WC run on HgZnSeTe (P3m1), on the lattice of CdZnSeTe finished: lowest optical-branch frequency at the BZ center (negative for an imaginary mode) = 23.82 cm⁻¹
PBE run on Mo2WTa3 (Amm2), -0.75% uniaxial deformation along [010] finished: DOS near EF (about ±0.2 eV) = 0.692 states/eV per atom
PBE+D3(BJ) run on B4Al4NP7 (Cm) finished: formation energy = -0.22 eV atom⁻¹
r2SCAN run on marcasite-type OsP2, +1% uniaxial deformation along [100] (remark: doubtful) finished: static k value = 27.7
RPBE run on ZrC (P63mc) (remark: doubtful) finished: DOS near EF (about ±0.2 eV) = 0.067 states/eV per atom
PET-MAD-S 1.6 (machine-learned potential) run on Zr3NbTi4Si8 (Pmm2), +2.4% biaxial strain in the (010) plane finished: energy difference ΔE with respect to the unstrained lattice = 9.096 meV/atom, ⟨σ∥⟩ (tension positive) = 3.171 GPa
PBE run on CoFe6 (C2/m), uniaxial [001] strain of -1.5%, laterally clamped finished: mean NN distance = 2.425 Å, min. Co–1NN distance = 2.425 Å, maximum distance from Co to its first-shell neighbors = 2.452 Å
r2SCAN run on TaInBa2O6 (P4/mmm) finished: average volume per atom = 14.4 Å3/atom
LDA run on PbZn3S4 (P3m1) finished: CBM effective mass = 0.58 mₑ
LDA run on TiMoS3Se (P3m1) finished: formation energy = -1.14 eV atom⁻¹
r2SCAN run on PbSnSbBi (R3m) finished: DOS near EF (about ±0.2 eV) = 0.500 states/eV per atom, average vF = 6.773 10⁵ m/s
PET-OMat-S (machine-learned potential) run on InSc2Y9N12 (C2/m), +2% uniaxial deformation along [001] finished: energy difference ΔE with respect to the unstrained lattice = 4.932 meV/atom, axial stress under uniaxial loading (tensile positive) = 5.685 GPa
PBEsol run on CuPt-ordered AlGaAs2 finished: calculated energy gap = 0.81 eV
PBE+D3(BJ) run on BiSb3Te6 (Cm), +2% biaxial strain parallel to (001), zero out-of-plane strain finished: energy difference ΔE with respect to the unstrained lattice = 5.961 meV/atom, ⟨σ∥⟩ (tension positive) = 1.430 GPa
PBEsol run on Mg2GeSiN4 (Pc), at 2.5 GPa finished: average volume per atom = 11.0 Å3/atom
revPBE run on Ni7Ru (Fm-3m) finished: spin polarisation in the vicinity of the Fermi level = -45.26 %, largest atomic spin magnetic moment = 0.781 μB
SevenNet-l3i5 (machine-learned potential) run on Ni3PtSi4 (Pm) finished: average volume per atom = 12.9 Å3/atom
PBEsol run on ReW3 (Immm) finished: lowest optical-branch frequency at the BZ center (negative for an imaginary mode) = 106.2 cm⁻¹
r2SCAN run on HfTaSiO6 (Imm2) finished: density ρ = 9.232 g/cm³, mean NN distance = 1.991 Å, a-axis length = 3.583 Å, b lattice parameter = 4.881 Å, unit-cell edge length c = 9.945 Å, mean bond length between the Si site and its 8 nearest neighbours = 2.046 Å
rev-vdW-DF2 run on GeF2 (P212121) finished: a-axis length = 4.569 Å, b lattice parameter = 5.193 Å, unit-cell edge length c = 7.959 Å, density ρ = 3.891 g/cm³, mean NN distance = 1.908 Å, min. NN distance for Ge = 1.901 Å; vs expt.: a = 4.682, b = 5.158, c = 8.312 Å (diffraction, on the paper's own axes), density 3.64 g/cm³ (orthorhombic, 298 K)
r2SCAN run on Li2Na2SSe (R3m) (remark: doubtful) finished: hole conductivity effective mass (directional harmonic mean) = 0.864 mₑ
PBEsol run on GaAlAsBi (I212121), +1% (001) biaxial strain finished: energy difference ΔE with respect to the unstrained lattice = 1.255 meV/atom, ⟨σ∥⟩ (tension positive) = 0.781 GPa
PBE run on zinc-blende CdTe (F-43m) finished: hole conductivity effective mass (directional harmonic mean) = 0.145 mₑ; vs expt.: hole mass 0.63 m_e (zincblende, 300 K)
r2SCAN run on Cs5Mn2FeO6 (I-42d) finished: net spin moment = 0.36 Bohr magnetons per atom